r2SCAN predicts that Zr2HgBiN (P-3m1) has a volume of 20 Å^3/atom. r2SCAN gives cubic Zn2Sb2O7 (#227) a volume of 12 Å^3/atom. r2SCAN+U gives monoclinic TlNiF7 (#4) a volume of 12 Å^3/atom. r2SCAN predicts that hexagonal La3MgAlS7 (#173) has a volume of 23 Å^3/atom. r2SCAN+U gives cubic Ba2CeNiO6 (#225) a volume of 14 Å^3/atom. PBEsol gives KTl3UO5 (P2/m) a volume of 19 Å^3/atom. Experimentally, CdAl2S4 (I-4) has a volume of 22.82 Å³/atom (diffraction). r2SCAN+rVV10 predicts that defect chalcopyrite CdAl2S4 (I-4) has a volume of 22 Å^3/atom. PBE gives LaZrAs (P4/nmm) a volume of 25 Å^3/atom.